Simulation summary

Calculations on a sheet of S2Se2TaW (-1.6% uniaxial strain in its plane, at right angles to a shortest lattice vector) with PET-OMat-S (machine-learned potential) yield a ΔE vs. the undeformed cell of 2.143 meV per atom and a 2D uniaxial stress σ (positive in tension) of -1.344 N/m. With LAK, we obtain for half-Heusler CoSbTi (F-43m) (-3% biaxial strain in the (111) plane) a ΔE vs. the undeformed cell of 27.93 meV per atom and a half-trace of the in-plane stress tensor (compression negative) of -8.848 GPa. With PBE+D3(BJ), we obtain for HfSTe (P3m1) (+2% uniaxial strain along [11-20]) a theoretical band gap of 0.00 eV. With PBE+U, we obtain for CrAsPO7 (P21) a volume per atom of 13.7 Å3/atom. With HSE06@PBE, we obtain for thiogallate-type Al2CdS4 (at 6 GPa) a theoretical band gap of 4.19 eV. Measurements on Al2CdS4 (I-4) at ambient pressure find a band gap of 3.94 eV (single crystal, 85 K, transmittance and reflectance). Calculations on K2O3PbSn (C2) with LAK (remark: doubtful: it includes the strain energy of another functional's geometry) yield a formation energy from the elements of -1.62 eV per atom. Calculations on Se2TaTe2V (P-6m2) (on the lattice of TaNbSe2Te2) with PBE+D3(BJ) yield a density of states within about 0.2 eV of the Fermi energy of 0.960 states/eV per atom, a spin polarization around the Fermi energy of -18.31 % and a largest local magnetic moment (spin contribution) of 0.855 μB. Calculations on CaCdO6Si2 (C2/c) with r²SCAN+rVV10 yield an electron effective mass m* of 0.43 m0. Calculations on PSe3Sr (P21/c) with PBE yield a minimum distance from Sr to its nearest neighbors of 3.201 Å and a largest Sr–ligand distance in the first coordination shell of 3.386 Å. Calculations on MgS3Se2Zn4 (R3m) (-0.8% biaxial strain in the (0001) plane) with vdW-DF-cx yield a theoretical smallest direct gap of 1.751 eV. With MACE-MPA-0 (machine-learned potential), we obtain for Cu2HfSe4Zn (I-4) a formation energy from the elements of -0.61 eV per atom. Calculations on GaLiO2 (Pna21) with SevenNet-0+D3(BJ) (machine-learned potential) yield a bulk modulus B0 of 89 GPa. With PET-MAD-S 1.6+D3(BJ) (machine-learned potential), we obtain for Al4SSe3 (P3m1) (remark: without LO-TO splitting) a top zone-centre optical mode of 453 1/cm. Calculations on HfN4TiZr2 (Pmm2) with r2SCAN yield a largest N–ligand distance in the first coordination shell of 2.305 Å. Calculations on In4N3Sb (P3m1) with PBE yield a density of states within about 0.2 eV of the Fermi energy of 0.205 states/eV per atom. With r2SCAN, we obtain for TiIr4Al (F-43m) a volumetric mass density of 14.76 g/cm3, a ⟨dNN⟩ of 2.702 Å, an a-axis lattice constant of 7.241 Å and an average nearest-neighbor distance at the 6-coordinate Ir site of 2.560 Å. Calculations on NiSi2 (Fm-3m) (at 1.5 GPa) with r2SCAN (remark: without LO-TO splitting) yield a top zone-centre optical mode of 339 1/cm. Calculations on MnNiF4 (Cmmm) (-1% biaxial strain in the (001) plane) with PBEsol yield a largest Ni–ligand distance in the first coordination shell of 2.035 Å and a strain component in the direction normal to (001) of 0.986 %. With SevenNet-l3i5 (machine-learned potential), we obtain for Ge2N8SiSn3 (Pm) (-0.75% uniaxial strain along [100]) a volume per atom of 14.3 Å3/atom. With PBEsol, we obtain for MgAgAs-type AuScSn (+1.5% uniaxial strain along [001]) a minimum optical phonon frequency ω_min at the Γ point (imaginary modes negative) of 158.9 1/cm. With PBEsol, we obtain for SrCdS2O8 (Amm2) a formation energy from the elements of -1.88 eV per atom. Calculations on a sheet of S2W with GLLB-SC yield a theoretical band gap of 2.60 eV. With PET-OMat-S (machine-learned potential), we obtain for C5HfTa2V2 (Immm) (-0.8% biaxial strain in the (010) plane) a ΔE vs. the undeformed cell of 2.743 meV per atom and a half-trace of the in-plane stress tensor (compression negative) of -5.297 GPa. With PBEsol, we obtain for Cu2GePbS4 (I-4) (+1.2% biaxial strain in the (001) plane) (remark: doubtful) an electron effective mass m* of 0.43 m0. Calculations on Mo2O11SbTa (R3m) with r²SCAN+rVV10 yield a directionally averaged hole effective mass (harmonic mean) of 2.411 m0. Calculations on In2PSb (C222) with LDA+SOC yield a density of states within about 0.2 eV of the Fermi energy of 0.440 states/eV per atom and a mean carrier speed at the Fermi energy of 8.497 10⁵ m/s. With PBE, we obtain for Ba2O6PbZr (P4/mmm) an elastic stiffness coefficient c33 of 242.2 GPa, an elastic stiffness coefficient c44 of 69.13 GPa, a Hill-averaged Poisson ratio of 0.254, a longitudinal sound velocity vl (polycrystalline) of 5.655 km/s, a polycrystalline transverse sound velocity of 3.249 km/s and an elastic-constant Debye temperature TD of 429.4 K. With PBE, we obtain for CdCu3S4 (P3m1) a volumetric mass density of 4.571 g/cm3, a ⟨dNN⟩ of 2.300 Å, an a-axis lattice constant of 3.774 Å, a unit-cell edge length c of 12.70 Å and an average nearest-neighbor distance at the 4-coordinate Cu site of 2.287 Å. With PBE, we obtain for SSeSn4Te2 (Pm) a theoretical band gap of 0.57 eV. Calculations on NbPI (P-6m2) (+1.5% biaxial strain in the (0001) plane) with PBE+D3(BJ) yield an a-axis lattice constant of 3.600 Å, a unit-cell edge length c of 11.68 Å, a volumetric mass density of 6.352 g/cm3, a ⟨dNN⟩ of 2.655 Å, a minimum distance from Nb to its nearest neighbors of 2.485 Å and a largest Nb–ligand distance in the first coordination shell of 2.825 Å. With PBEsol, we obtain for HfWO5 (I4mm) an electron effective mass m* of 0.43 m0. Calculations on AlAs2Ga2Sb (P3m1) with PBE yield a volume per atom of 26.2 Å3/atom.